DFT results

ZrSiC2 (space group P63mc), (10-10) surface, 14.3 Å film by PBEsol => electron affinity χ 3.0 eV
molybdenum(IV) sulfide (MoS2), freestanding sheet by PBE => electron affinity χ 4.2 eV
hawleyite (cadmium(II) sulfide), (110) slab, 10.4 Å film by PBE0@PBE => electron affinity χ 3.8 eV; vs experimental value: CdS (P63mc): electron affinity = 4.66 eV (photoemission ionisation energy minus band gap)
Zn2SSe (space group R3m, no. 160), (11-20) slab, 7.8 Å film by PBEsol => electron affinity χ 3.7 eV
YTaO4 (space group I-4m2), (100) surface, 4.0 Å film by PBE => electron affinity χ 2.6 eV
Mg3BrCl5, freestanding sheet by HSE06 => electron affinity χ 1.7 eV
LiBiBr4 (space group C2/m), sheet, 1 layer by PBE+D3(BJ) => electron affinity χ 4.4 eV
TlGaSSe (space group P3m1, no. 156), freestanding sheet, 1 layer by LDA (remark: doubtful) => electron affinity χ 4.7 eV
In2Al3P5 (space group Imm2, no. 44), (100) slab, 8.0 Å film by RPBE+D3(BJ) => electron affinity χ 4.1 eV
zirconium nitride chloride (ZrNCl), freestanding sheet by PBEsol => electron affinity χ 4.7 eV
WV2MoO10 (space group P-4, no. 81), freestanding sheet, 2 layers by PBE+D3(BJ) => electron affinity χ 5.7 eV
In5P2As3 (space group R3m, no. 160), (11-20) slab, 4.3 Å film by rev-vdW-DF2 => electron affinity χ 3.8 eV
wurtzite CdSe (space group P63mc), (10-10) surface, 7.6 Å film by PBE+D3(BJ) => electron affinity χ 4.3 eV; vs experimental value: CdSe (P63mc): electron affinity = 4.95 eV (approximate value)
W2MoS6 (space group Cm, no. 8), freestanding sheet, 1 layer by rev-vdW-DF2 => electron affinity χ 4.1 eV
MgCd2ZnO4 (space group P3m1, no. 156), (11-20) slab, 6.8 Å film by PBEsol => electron affinity χ 4.7 eV
Y2ScGaN4 (space group R3m, no. 160), (11-20) slab, 6.6 Å film by PBE => electron affinity χ 2.0 eV
Al5P2As3 (space group I-4m2), (100) surface, 4.0 Å film by WC => electron affinity χ 3.6 eV
BaCeO2F2 (space group R3m, no. 160), (11-20) slab, 4.1 Å film by PBE+U => electron affinity χ 2.6 eV
SbRhS4, sheet by r2SCAN+D3(BJ)-ATM => electron affinity χ 5.6 eV
Sn3GeO4 (space group P2_1, no. 4), freestanding sheet, 2 layers by PBE0@PBE (remark: doubtful) => electron affinity χ 2.4 eV
InAl2PAs2 (space group I-4m2, no. 119), (100) slab, 10.1 Å film by LDA => electron affinity χ 4.7 eV
lanthanum yttrium oxide (LaYO3) (space group P3m1, no. 156), (11-20) slab, 5.7 Å film by PBE => electron affinity χ 1.4 eV
SnSiO4 (space group Cmmm, no. 65), (010) slab, 13.0 Å film by r2SCAN => electron affinity χ 5.8 eV
CuPt-ordered In2SbAs (space group R3m), (11-20) surface, 6.8 Å film by PBE => electron affinity χ 4.4 eV
bismuth(III) telluride (Bi2Te3) (space group R-3m, no. 166), freestanding sheet, 3 layers by PBE+D3 => electron affinity χ 4.5 eV; vs experimental value: Bi2Te3 (R-3m): electron affinity = 5.2 eV
α-germanium monoselenide, freestanding sheet, 1 layer by r2SCAN => electron affinity χ 3.3 eV; vs experimental value: GeSe (Pnma): electron affinity = 4.27 eV (ionisation energy less the band gap)
SnGeSb2Te5 (space group Cm, no. 8), (010) slab, 12.4 Å film by LDA => electron affinity χ 4.2 eV
gallium antimonide (GaSb), (110)-oriented slab, about 9 Å thick, with As for the outermost Sb by RPBE+D3 => electron affinity χ 4.0 eV
GaAl4P5 (space group R3m), (11-20) surface, 7.7 Å film by PBEsol+D3 => electron affinity χ 4.3 eV
Ga2AlPAs2 (space group I-4m2, no. 119), (100) slab, 7.9 Å film by PBEsol => electron affinity χ 4.2 eV
zinc silicon nitride (ZnSiN2) (space group R3m, no. 160), (11-20) slab, 9.3 Å film by r2SCAN => electron affinity χ 4.1 eV
In2SeS (space group Pmn2_1, no. 31), (100) slab, 8.2 Å film by PBE => electron affinity χ 4.4 eV